| Crystal | Symmetry | System | Method | Remark | Result | experiment |
|---|---|---|---|---|---|---|
| Ba2RuTaO6 | P4/mmm | +3% biaxial strain in the (001) plane | DFT (PBE) | - | volume 14.3 Å^3/atom | - |
| PbCaHf2O6 | P4/mmm | - | DFT (PBEsol) | without LO-TO splitting | ω_max(Γ) 844 cm⁻¹ | - |
| rutile SnO2 | P42/mnm | +3% biaxial strain in the (001) plane, other dimensions held | PBE+D3 | - | strain energy 21.12 meV atom⁻¹; mean biaxial stress (tension positive) 8.068 GPa | - |
| lithium niobite (LiNbO2) | - | +0.5% biaxial strain in the (11-20) plane | DFT (PBEsol) | - | strain energy 0.368 meV atom⁻¹; mean biaxial stress (tension positive) 1.776 GPa | - |
| A15 Mo3Ga | Pm-3n | +0.75% biaxial strain in the (001) plane | DFT (PBE) | - | ρ 9.613 g/cm³; avg. NN distance rNN 2.558 Å; minimum distance from Ga to its nearest neighbors 2.769 Å; first-shell Ga bond distance (max.) 2.795 Å; strain perpendicular to the (001) plane -0.450 % | - |
| cubic CsPbF3 | Pm-3m | - | r²SCAN+D3(BJ) | - | volume 21.9 Å^3/atom | volume = 22.12 Å³/atom (diffraction) |
| Ag8Cu7Al | P3m1 | - | DFT (PBE) | - | volume 15.3 Å^3/atom | - |
| Cd2HgSeTe2 | P3m1 | - | WC | - | volume 32.6 Å^3/atom | - |
| ZrNiSi4 | R-3m | - | MACE-MPA-0 (machine-learned potential) | - | heat of formation -0.38 eV atom⁻¹ | - |
| Ag2Ga2SeS3 | P1 | - | DFT (PBEsol) | - | volume 21.7 Å^3/atom | - |
| ScAlN2 | P4/mmm | - | AM05 | - | polycrystalline shear modulus in the Voigt-Reuss-Hill approximation 179.6 GPa; Young's modulus E in the Hill approximation 424.9 GPa; C11 485.4 GPa; C12 57.84 GPa; C13 130.0 GPa | - |
| Ga8N5As3 | P3m1 | on the lattice of Ga8N5P3 | DFT (PBE) | - | near-Fermi-level density of states (DOS, window half-width ≈ 0.4 eV) 0.213 states/eV per atom | - |
| PbAl7 | P4/mmm | - | DFT (PBEsol) | doubtful | near-Fermi-level density of states (DOS, window half-width ≈ 0.2 eV) 0.403 states/eV per atom | - |
| VFeP | Pnma | - | DFT (PBE) | - | magnetic moment 0.00 μB/atom | - |
| HfSi7C8 | P3m1 | - | SevenNet-l3i5 (machine-learned potential) | - | heat of formation -0.19 eV atom⁻¹ | - |
| VPt3 | Pm-3m | -1.5% biaxial strain in the (111) plane, other dimensions held | MEAM (force field) | - | strain energy 13.79 meV atom⁻¹; mean biaxial stress (tension positive) -10.71 GPa | - |
| Pt3S2Se4 | P-3m1 | - | DFT-LDA | doubtful | near-Fermi-level density of states (DOS, window half-width ≈ 0.2 eV) 0.204 states/eV per atom | - |
| ZnGeN2 | P21/c | +0.75% biaxial strain in the (001) plane | DFT (PBEsol) | - | strain energy 0.950 meV atom⁻¹; mean biaxial stress (tension positive) 2.073 GPa | - |
| Pb2SnTiO6 | P4mm | at 3 GPa | DFT (PBEsol) | - | unit-cell edge length a 3.976 Å; c-axis lattice parameter 8.072 Å; ρ 8.811 g/cm³; avg. NN distance rNN 2.076 Å; minimum distance from Sn to its nearest neighbors 1.999 Å; first-shell Sn bond distance (max.) 2.196 Å | - |
| BeZnSe2 | R3m | - | MACE-MPA-0+D3(BJ) (machine-learned potential) | - | heat of formation -0.69 eV atom⁻¹ | - |
| MgCdTe2 | P-4m2 | -2.4% uniaxial strain along [001] | PET-OMat-S (machine-learned potential) | - | volume 35.2 Å^3/atom | - |
| Al4Te2SeS | P3m1 | - | PBE+D3(BJ) | - | hole effective mass (harmonic mean over directions) 0.336 m_0; polycrystalline shear modulus in the Voigt-Reuss-Hill approximation 17.81 GPa; Young's modulus E in the Hill approximation 44.44 GPa; C11 83.68 GPa; C12 22.27 GPa | - |
| rutile GeO2 | P4_2/mnm | - | PET-OMat-S+D3(BJ) (machine-learned potential) | without LO-TO splitting | ω_max(Γ) 801 cm⁻¹ | highest zone-centre phonon = 870 cm⁻¹ (rutile, single crystal, nonpolarized backscattering Raman) |
| ZrZn3 | Pm-3m | - | SevenNet-0 (machine-learned potential) | - | heat of formation -0.26 eV atom⁻¹ | - |